DFT (r2SCAN) run on Cr5Pb (#65) (remark: doubtful: it relaxed to a cell whose proportions differ from the given one's by over 8%) finished: formation energy per atom = 0.31 eV/atom
PET-OMat-S+D3(BJ) (machine-learned potential) run on ZnO2 (Pa-3), +1% biaxial strain in the (110) plane, other dimensions held finished: strain energy per atom = 1.975 meV/atom, mean in-plane stress σ_∥ (positive = tensile) = 3.139 GPa
DFT (r2SCAN) run on Ga2Al2PAs3 (Amm2) finished: V/N = 22.2 Å³ per atom
PET-OMat-S (machine-learned potential) run on CGe4Si (#156) (remark: without LO-TO splitting) finished: highest Γ-point phonon frequency = 609 cm^-1
DFT-PBEsol run on Hf2CrMn3 (R-3m), +1.5% uniaxial strain along [1-100] finished: net magnetic moment μ = 0.33 μB per atom
DFT (r2SCAN) run on Mo2Si3C5 (R3m), +1% biaxial strain in the (0001) plane finished: a-axis length = 3.139 Å, unit cell dimension c = 40.22 Å, mass density = 4.880 g cm⁻³, mean nearest-neighbour distance = 1.932 Å, minimum distance from C to its nearest neighbors = 1.897 Å, distance from C to its farthest first-shell neighbor = 2.117 Å
DFT (r2SCAN) run on CdSeSnTe3Tl2 (#8) finished: lowest optical-branch frequency at the BZ center (negative for an imaginary mode) = 25.90 cm^-1
DFT (LDA) run on CuAu-ordered AlCuS2 finished: calculated energy gap = 1.53 eV [expt.: AlCuS2 (I-42d): band gap 3.49 eV (300 K, optical)]
PBEsol+D3(BJ) run on Sr2Zn3 (#164) finished: V/N = 27.1 Å³ per atom
MACE-MPA-0 (machine-learned potential) run on AuCTi2 (#166) finished: elastic stiffness c44 = 56.30 GPa, polycrystalline Poisson's ratio ν (Hill average) = 0.314, longitudinal wave speed c_L in a polycrystal = 4.964 km s⁻¹, speed of sound (shear waves, polycrystal) = 2.586 km s⁻¹, elastic-constant Debye temperature T_D = 356.1 K
hybrid DFT (HSE06) run on Cd4HgSe5 (#160) finished: calculated direct gap E_g,dir = 0.939 eV
DFT (r2SCAN) run on AuNi5Sn6 (#148), at 8 gigapascals finished: V/N = 16.9 Å³ per atom
hybrid DFT (HSE06) run on cubic ClCsO4 finished: calculated energy gap = 7.35 eV
DFT-PBEsol run on Al8Si (#139) finished: V/N = 15.9 Å³ per atom
DFT-PBEsol run on MoP2 (C2/m) finished: N(E) within ~0.2 eV of E_F = 0.223 states/eV per atom, Voigt–Reuss–Hill shear modulus = 126.5 GPa, isotropic Young's modulus in the Voigt–Reuss–Hill (VRH) scheme = 312.2 GPa, direction-averaged Drude plasma frequency = 2.547 eV, mean ρ_0 × λ over crystal directions = 33.28 10⁻¹⁶ Ω m², polycrystalline Poisson's ratio ν (Hill average) = 0.234
PBEsol+U run on Hg2STe4Zn3 (#160), cell parameters taken from Cd2Zn3STe4 finished: calculated energy gap = 0.00 eV
r²SCAN+rVV10 run on Zr3RhNi2 (P4/mmm) finished: N(E) within ~0.2 eV of E_F = 1.001 states/eV per atom
DFT-PBEsol run on B2Ga2P3Sb (#160) finished: elastic stiffness c13 = 43.65 GPa, elastic stiffness c33 = 239.7 GPa, elastic stiffness c44 = 58.95 GPa, polycrystalline Poisson's ratio ν (Hill average) = 0.222, empirically estimated Vickers hardness = 10.34 GPa, longitudinal wave speed c_L in a polycrystal = 6.525 km s⁻¹
WC run on AlGa3Mg2O8 (#8) (remark: doubtful) finished: harmonic mean of the directional hole effective masses = 1.666 mₑ
hybrid DFT (HSE06) run on GeInSb2 (#166), cell parameters taken from InSnSb2 (remark: without LO-TO splitting) finished: highest Γ-point phonon frequency = 114 cm^-1
DFT-PBEsol run on AuIn2LuO6 (#2) finished: formation energy per atom = -1.71 eV/atom
DFT (LDA) run on AlLuMgY (#216) finished: elastic stiffness c44 = 68.62 GPa, polycrystalline Poisson's ratio ν (Hill average) = 0.245, longitudinal wave speed c_L in a polycrystal = 4.490 km s⁻¹, speed of sound (shear waves, polycrystal) = 2.609 km s⁻¹, elastic-constant Debye temperature T_D = 305.9 K
SCAN run on AgCu3In2 (P3m1) finished: calculated energy gap = 0.00 eV
PET-OMat-S (machine-learned potential) run on Cu2GeSTe2 (#44), +3% axial strain in the [001] direction finished: strain energy per atom = 2.117 meV/atom, tension-positive uniaxial stress = 0.979 GPa